Computed values

MACE-MPA-0 (machine-learned potential) run on PtCoCu2Al6 (P3m1) finished: elastic tensor component C44 = 70.02 GPa, Poisson's ratio (Hill) = 0.277, longitudinal wave velocity of the polycrystalline aggregate = 6.131 km s⁻¹, polycrystalline transverse sound velocity = 3.402 km s⁻¹, Debye temperature ΘD from the average sound velocity = 459.5 K
rev-vdW-DF2 run on Sr4Au3Sb (I4/mmm), -2% biaxial strain in the (001) plane finished: calculated bandgap energy = 0.00 eV
r²SCAN run on TaTi2O6 (P-31m), P-31m site ordering, fraction of unlike pairs = 33% finished: mean atomic volume = 11.0 A^3/atom
r²SCAN run on gamma′-Ni3Al, +1% (001) biaxial strain finished: net spin moment = 0.22 μB/atom [measured: unstrained Ni3Al (L12, Pm-3m): saturation moment per atom = 0.0575 μB]
r²SCAN run on CrN (I4/mmm) finished: N(E) within ~0.4 eV of EF = 0.139 states/eV per atom, isotropic shear modulus μ (Hill approximation) = 192.6 GPa, VRH Young's modulus = 469.9 GPa, maximum local spin moment = 2.656 μB, Poisson's ratio (Hill) = 0.220, longitudinal wave velocity of the polycrystalline aggregate = 9.383 km s⁻¹ [measured: CrN (B1-NaCl, Fm-3m): Young's modulus = 400 GPa; CrN (Fm-3m): Poisson's ratio = 0.22 (film); CrN (phase not stated): ordered moment = 2.4 μB (for Cr, 77 K)]
GGA-PBEsol run on Mg2RhAl3 (R-3m) finished: ΔEf = -0.41 eV per atom
r2SCAN+D3(BJ)-ATM run on RbAg2AuSe2 (C2/m) finished: calculated minimum direct band gap = 2.171 eV
PET-MAD-S 1.6 (machine-learned potential) run on wurtzite ZnO, shear strain of +0.75% between the [11-20] and [1-100] directions finished: strain energy Es = 0.088 meV atom⁻¹, τ_shear = 0.303 GPa
HSE run on TaN (P-62m) finished: calculated bandgap energy = 0.00 eV [measured: band gap = 0 eV (ε, hexagonal, a metal, no gap)]
vdW-DF-cx run on Cu2BiScSe4 (Amm2) finished: mean atomic volume = 24.4 A^3/atom
SCAN run on ReCo2Ge (Fm-3m) finished: net spin moment = 1.22 μB/atom
r2SCAN+rVV10 run on CdAt2 (R-3m) finished: mh* (harmonic average over directions) = 0.644 m0
PET-OMat-S (machine-learned potential) run on Mn4NbGa3 (I4/mmm) finished: elastic tensor component C44 = 94.77 GPa, Poisson's ratio (Hill) = 0.348, longitudinal wave velocity of the polycrystalline aggregate = 5.110 km s⁻¹, polycrystalline transverse sound velocity = 2.464 km s⁻¹, Debye temperature ΘD from the average sound velocity = 347.0 K
rev-vdW-DF2 run on Hf5S3Se6Te (P3m1) finished: mass density = 7.194 g/cm^3, mean nearest-neighbour (NN) spacing = 2.635 angstrom, lattice parameter a = 3.715 angstrom, c = 30.71 angstrom, Hf-site bond length averaged over the 6 nearest neighbours = 2.656 angstrom
PET-OMat-S (machine-learned potential) run on CuCrTe2 (R-3m) finished: mean atomic volume = 27.4 A^3/atom
HSE run on Hf4Co3Au (Pm) finished: N(E) within ~0.2 eV of EF = 0.553 states/eV per atom
GGA-PBEsol run on ScLaAl2O6 (P-3m1) finished: elastic tensor component C13 = 154.4 GPa, elastic tensor component C33 = 279.6 GPa, elastic tensor component C44 = 119.0 GPa, Poisson's ratio (Hill) = 0.325, longitudinal wave velocity of the polycrystalline aggregate = 7.570 km s⁻¹, polycrystalline transverse sound velocity = 3.852 km s⁻¹
r²SCAN run on C15 TaV2 finished: mean atomic volume = 15.0 A^3/atom [measured: volume = 15.29 Å³/atom (diffraction)]
HSE06+D3(BJ) run on C5H12N2S (P2_1/c) (remark: without LO-TO splitting) finished: highest phonon wavenumber at q = 0 (without LO–TO splitting) = 3420 1/cm
WC run on Sr3Ca3Zn2 (Pmm2) (remark: doubtful: it includes the strain energy of another functional's geometry) finished: ΔEf = -0.01 eV per atom
GGA-PBEsol run on MoRh8 (I4/mmm), -3% biaxial strain in the (001) plane finished: N(E) within ~0.2 eV of EF = 1.017 states/eV per atom, strain energy Es = 40.39 meV atom⁻¹, average of the two in-plane principal stresses (tension taken as positive) = -16.18 GPa
HSE run on MnFe3PtNi (Pmm2), at 2.5 gigapascals finished: N(E) within ~0.2 eV of EF = 0.285 states/eV per atom, spin polarization P close to the Fermi level = -31.48 %, maximum local spin moment = 3.689 μB
GGA-PBEsol run on Fe4RhGa5 (P4/mmm) finished: net spin moment = 0.24 μB/atom
GGA-PBEsol run on MnNiTe2O8 (P-3m1) (remark: doubtful) finished: electron band mass = 4.14 m0